First-principles data

Ba3Al4Si2 (Cmcm, orthorhombic), nonmagnetic calculation | r²SCAN | volume: 29.1 Å³/atom
PtIn6Ga2O8 (Fm-3m, cubic) | PBE | volume: 15.4 Å³/atom
P3O5F3 (P1, triclinic) | r2SCAN+D4 | volume: 13.3 Å³/atom
La2InGa2 (Pmmm, orthorhombic) | r²SCAN | volume: 26.9 Å³/atom
Mn3CrO8 (P1) | r2SCAN+U | volume: 10.1 Å³/atom
TlSbTe2 (P-1) | r2SCAN+rVV10 | volume: 33.8 Å³/atom; vs experiment: TlSbTe2 (R-3m): volume 32.93 Å³/atom (diffraction)
La4Gd2Pb2C (I4/mmm, tetragonal) | PBEsol | volume: 27.5 Å³/atom
Mg3Pd2Bi (P4/mmm, tetragonal) | r²SCAN | volume: 19.4 Å³/atom
CaCo2O4 (P21/m, monoclinic) | r2SCAN+U | volume: 10.7 Å³/atom
BaGeO2 (Cc, monoclinic) | r²SCAN | volume: 18.9 Å³/atom
Li8Fe2Pd9 (P-3m1, trigonal) | r²SCAN | volume: 13.7 Å³/atom
C15 CuBe2 | r²SCAN | volume: 8.8 Å³/atom
SrPbLu2O6 (P21) | r²SCAN | volume: 13.8 Å³/atom
CsBa2CrTe4 (C2221, orthorhombic) | r²SCAN | volume: 40.3 Å³/atom
NaFe(TeO3)2 (P21/c, monoclinic) | r²SCAN | volume: 13.2 Å³/atom; vs experiment: NaFe(TeO3)2 (Pbca): volume 13.78 Å³/atom (293 K, diffraction)
V3Ga2B4 (P-3m1, trigonal) | PBE | volume: 10.6 Å³/atom
BeVSiO4 (Cmcm) | r2SCAN+U | volume: 9.4 Å³/atom
MgMn3Fe3SiP3 (P-6m2, hexagonal) | PBE | volume: 12.2 Å³/atom
AuIn2 (P21/c) | PBE | volume: 25.3 Å³/atom; vs experiment: AuIn2 (Fm-3m): volume 22.91 Å³/atom (diffraction)
YbAuSb (F-43m, cubic) | r²SCAN | volume: 25.4 Å³/atom; vs experiment: YbAuSb (P63mc): volume 23.99 Å³/atom (diffraction)
CrSbO4 (I41md, tetragonal) | r²SCAN | volume: 10.8 Å³/atom
LaCoPO (P4/nmm) | r²SCAN | volume: 16.4 Å³/atom
CrUO6 (I-4, tetragonal) | r2SCAN+U | volume: 19.2 Å³/atom
InHf2NbO8 (P1, triclinic) | r2SCANh | volume: 11.5 Å³/atom